According to DFT-HSE06, GaAl2Sb3 (11-20) (space group P3m1, No. 156) (6.6 Å film) has an ionization potential of 5.2 eV.

At the RPBE level, KIn2Ga (space group F-43m, No. 216) shows a volume of 30 Å³/atom.

At the DFT-PBE level, SiGe (0001) (space group P-6m2, No. 187) (6.5 Å film, hydrogen-capped) shows an ionization potential of 4.6 eV.

Experimentally, Al0.5In0.5N (alloy, wurtzite, P63mc) has an optical gap of 2.56 eV (film, sputtered on sapphire, degenerate n-type 10^20-10^21 cm-3, Burstein-Moss shifted). At the LAK level, Sn substituting for In in InAlN2 (space group R-3m) (25% Sn) shows a calculated widest gap near the Fermi level of 1.125 eV and a calculated gap between filled and empty levels of 0.000 eV.

At the DFT-PBE level, a calcium atom occupying a scandium lattice site in ScCuOTe (space group Pmm2, No. 25) (12.5% Ca) shows a calculated gap between filled and empty levels of 0.000 eV.

At the DFT (LDA) level, Zr3GeSi2N8 (space group Pm) shows a calculated band gap of 1.8 eV.

At the PBEsol+D3(BJ)+SOC level, the (001) surface of In (space group I4/mmm) (14.0 Å film) shows a density of states within about 0.2 eV of the Fermi level of 0.502 states/eV per atom.

Experimentally, bulk TiO2 (rutile, P42/mnm) has a band gap of 3.03 eV (bulk). At the r²SCAN+rVV10 level, rutile TiO2 (1 0 0) (space group P4_2/mnm, No. 136) (9.2 Å film) shows a calculated band gap of 2.8 eV.

According to DFT-PBEsol, LiFe6Si4 (space group R-3m, No. 166) has a formation energy of -0.4 eV/atom.

According to DFT (LDA), an oxygen atom occupying a nitrogen lattice site (site 1 of 5) in Ga5AlN5P (space group P3m1, No. 156) (20% O) has a density of states within about 0.4 eV of the Fermi level of 0.143 states/eV per atom.

According to HSE06@PBE, SnGe2SeTe2 (0 1 0) (space group Cm, No. 8) (4.2 Å film) has an electron affinity of 3.8 eV.

In the lab, GaP (F-43m) shows a band gap of 2.26 eV (cubic, 300 K). According to DFT-PBEsol, zinc-blende GaP has a calculated band gap of 1.5 eV.

According to BLYP+D3(BJ), a silver atom occupying a zinc lattice site in ZnGaAlO4 (space group Imma, No. 74) (1 in 4) (remark: doubtful) has a net spin moment of the cell of 0.000 μB and a largest spin moment on one atom of 0.000 μB.

According to AM05, the (11-20) surface of CdZnS2 (space group P3m1) (8.0 Å film) (remark: doubtful: it includes the strain energy of another functional's geometry) has a surface energy of 0.3 J/m2.

According to DFT-PBE, the (110) surface of B2 AlRu (space group Pm-3m) (10.6 Å film) has a density of states within about 0.2 eV of the Fermi level of 0.966 states/eV per atom.

Experimentally, BN (hexagonal (h-BN), P63/mmc) has a smallest direct gap of 6.45 eV (film, doped, 300 K, photocurrent excitation spectroscopy). According to HSE06@PBE, w-BN (11-20) (12.7 Å film) has a calculated smallest direct gap of 5.770 eV.

According to LAK, Pb3Sn2Se2S3 (space group C2/m, No. 12) (remark: doubtful: it includes the strain energy of another functional's geometry) has an energy of mixing from Pb3Sn2S5 and Pb3Sn2Se5 in the C2/m structure of 5.304 meV/atom.

Experimentally, GaSe (P-6m2) has a work function of 5.2 eV (ultraviolet photoemission in ultrahigh vacuum). At the DFT-r2SCAN level, GaSe (11-20) (space group P6_3/mmc, No. 194) (9.6 Å film) shows a work function of 5.2 eV.

At the HSE06@PBE level, Cd2PI (11-20) (space group R3m, No. 160) (4.3 Å film) shows an ionization potential of 6.2 eV.

At the MACE-MPA-0 (machine-learned potential) level, an aluminum atom occupying a gallium lattice site in BaLaGaO4 (space group P2_12_12_1, No. 19) (1 in 4) shows a substitution energy of -2.8 eV.

At the vdW-DF level, a 2D slab of SnPtS2Se2 (space group P2/m, No. 10) (2 layers) shows an ionization potential of 6.0 eV.

According to SevenNet-0 (machine-learned potential), CaSn3Ta4O14 (space group R-3m, No. 166) has a formation energy of -2.5 eV/atom.

According to rev-vdW-DF2, a sheet of AuBr (space group P42/ncm) (3 layers) has an ionization potential of 5.5 eV.

According to PBE+D3(BJ), a sheet of Sb2Se2Te (space group R3m) (3 layers) (remark: doubtful: the gap is so narrow that the bands may be crossed or inverted) has a calculated band gap of 0.1 eV.

According to PW91, WGeSi (0 0 1) (space group Cmcm, No. 63) (11.5 Å film) has a work function of 4.5 eV.

At the DFT-PBE level, Ga5AsSb4 (1 0 0) (space group Imm2, No. 44) (8.7 Å film) shows a mean distance to the nearest neighbour of 2.601 Å, a distance between the film's outermost nuclei of 7.192 Å and a shortest distance between two atoms of 2.473 Å.

Experiment gives Cu (Fm-3m) a mean surface energy of 1.725 J/m². At the PET-MAD-S 1.6 (machine-learned potential) level, fcc Cu (1 1 0) (10.1 Å film) shows a surface energy of 1.9 J/m2.

According to WC, HfNbO4 (0 0 1) (space group I4_1/a, No. 88) (5.2 Å film) has a density of states within about 0.2 eV of the Fermi level of 0.822 states/eV per atom.

According to GFN1-xTB (tight binding), Al6As5P (space group P31m, No. 157) has a volume of 22 Å³/atom.

According to PBE+D3(BJ), In3GaSe4 (space group Pm) has a hole mass (harmonic mean over directions) of 0.106 m_e.

In the lab, ScAlO3 (perovskite, Pnma) shows a shear modulus of 140 GPa (isotropic aggregate). According to SevenNet-0 (machine-learned potential), ScAlO3 (space group R3c, No. 161) has a shear modulus (Hill average) of 94.49 GPa, a Young's modulus (Hill average) of 242.1 GPa, an elastic constant C11 of 352.6 GPa, an elastic constant C12 of 160.8 GPa, an elastic constant C13 of 106.5 GPa and an elastic constant C33 of 247.5 GPa.

According to DFT-PBE, a neutral nickel vacancy (next to 6 Al, 2 Co, 4 Ni and 2 Ti) in TiCoNi2Al2 (space group Amm2, No. 38) (24-atom cell) has a density of states within about 0.4 eV of the Fermi level of 0.642 states/eV per atom.